First-principles data

Task: estimate the r2SCAN meta-GGA result for V2Pd5Cu (P4/mmm).
Answer: formation enthalpy -0.25 eV atom⁻¹

Task: estimate the r2SCAN+rVV10 result for tetragonal Li2CaF4 (I422).
Answer: shear modulus G 32 GPa and Young's modulus of elasticity 85 GPa

In the lab, Mg3V2O8 (Cmce) shows a density of 3.473 g/cm³ (orthorhombic, calculated crystallographic density).
Q: What does r2SCAN meta-GGA give for orthorhombic magnesium orthovanadate (Cmce)?
A: The mass density is 3.52 g/cm3, the energy above the convex hull of competing phases is -28 meV/atom and the crystal binding energy relative to isolated atoms is 5.70 eV atom⁻¹.

Task: estimate the HSE06 hybrid DFT result for BaAu2GeS4 (C2221).
Answer: calculated band-gap energy 1.75 eV

Q: What does r2SCAN meta-GGA give for monoclinic BVO (P21/m)?
A: The calculated direct band gap is 1.73 eV.

Task: estimate the r2SCAN meta-GGA result for tetragonal BiGaO3 (P4mm).
Answer: net spin moment 0.00 μB per atom

Task: estimate the r2SCAN meta-GGA result for hexagonal Ti11CrGa6 (P-62m).
Answer: net spin moment 0.17 μB per atom

Task: estimate the r2SCAN meta-GGA result for Al2RuO5 (P-1) (remark: the magnetic order is undecided).
Answer: maximum local magnetic moment 1.21 μB, spontaneous magnetization 0.28 T and lowest energy among non-FM spin configurations, referenced to FM -8 meV per magnetic atom

Q: What does r2SCAN+U+rVV10 give for tetragonal FeZrF7 (P4/mbm)?
A: The net spin moment is 0.00 μB per atom.

Measurements on CoB (Pnma) find a density of 7.25 g/cm³ (single crystal, 291 K, specific gravity).
Task: estimate the r2SCAN meta-GGA result for hexagonal cobalt monoboride (P-6m2).
Answer: mass density 7.04 g/cm3, crystal binding energy relative to isolated atoms 5.46 eV atom⁻¹ and N(E_F) 0.195 per eV per atom

In experiments on Cu2S (P43212), the volume is 15.02 Å³/atom (diffraction).
Q: What does r2SCAN+rVV10 give for Cu2S (P43212)?
A: The cell volume per atom is 14.3 Å3/atom.

Q: What does r2SCAN+rVV10 give for trigonal K2NaLiNb4O8 (P-3m1)?
A: The cell volume per atom is 11.3 Å3/atom.

Q: What does r2SCAN+DMFT at 600 K with a fixed double counting give for Ti2Al4C5 (R-3m)?
A: The magnetic-ion share of the DMFT DOS at the gap edge where that share is smaller (0 if gapless or if a wide band sets the gap) is 0.00 %.

Q: What does rev-vdW-DF2 give for rhombohedral CuSnCl3 (R-3c)?
A: The mass density is 3.58 g/cm3 and the energy above the convex hull of competing phases is 51 meV/atom.

Q: What does r2SCAN meta-GGA give for tetragonal PZT 50/50 (P4mm)?
A: The formation enthalpy is -2.62 eV atom⁻¹.

Q: What does r2SCAN meta-GGA give for orthorhombic Ti5Ge (Cmcm)?
A: The formation enthalpy is -0.28 eV atom⁻¹.